Calculated properties

compound & symmetry & system & method & result & measured \\
\hline
Hg3CdS2Se2 & Cmm2 & on the lattice of Hg3PbS2Se2 & revM11 & computed minimum direct energy gap 4.854 eV & - \\
LiLuNiSi & F-43m & - & HSE06 & computed minimum direct energy gap 1.251 eV; Hill-averaged shear modulus G_H 61.62 GPa; aggregate Young's modulus Y (VRH) 155.1 GPa; elastic stiffness constant C11 185.0 GPa; elastic stiffness constant C12 68.03 GPa; elastic stiffness constant C44 63.81 GPa & - \\
Cd5SeTe4 & I-4 & - & PBE0@PBE & computed minimum direct energy gap 1.945 eV & Cd5SeTe4 (alloy, F-43m): band gap 1.43 eV (photoluminescence) \\
UBi2O6 & P-3m1 & +1.5% biaxial strain in the (0001) plane & TASK & computed minimum direct energy gap 2.213 eV & - \\
C30H12O4 & P-1 & - & rVV10 & computed minimum direct energy gap 1.423 eV & C30H12O4 (P-1): optical gap 2.2 eV (film, UV-vis absorption onset) \\
Ta2Mg4O9 & P3c1 & - & HSE06@PBE & computed minimum direct energy gap 6.295 eV & - \\
Sn3HfS4Se4 & Pm & - & HSE06 & computed minimum direct energy gap 1.179 eV & - \\
Cd4As3P5 & P1 & - & HSE06 & computed minimum direct energy gap 2.267 eV & - \\
Cd2HgS2Te & Cm & - & TASK & computed minimum direct energy gap 1.221 eV & - \\
C13H12N2O2 & P-1 & - & HSE06+D3(BJ) & computed minimum direct energy gap 3.562 eV & - \\
Sn2H2Cl4 & P2_1/c & - & DD-r2SCANH & computed minimum direct energy gap 5.705 eV & - \\
Hg4P6N12S & I-43m & - & B3LYP & computed minimum direct energy gap 3.720 eV & - \\
Sb2S2Se & R-3m & - & HSE06+D3(BJ) & computed minimum direct energy gap 0.698 eV; harmonic mean of the directional hole effective masses 0.386 m0 & Sb2S2Se (alloy, Pnma): band gap 1.42 eV (film, optical transmission) \\
Bi2PbO6 & P-31m & same cell size and shape as CaBi2O6 & r2SCAN & computed minimum direct energy gap 1.078 eV & - \\
TiPbBa2O6 & Fm-3m & +3% biaxial strain parallel to (001), zero out-of-plane strain & PBEsol & computed minimum direct energy gap 1.161 eV & - \\
Pb4ZnSeTe4 & R3m & - & HSEsol & computed minimum direct energy gap 0.994 eV & - \\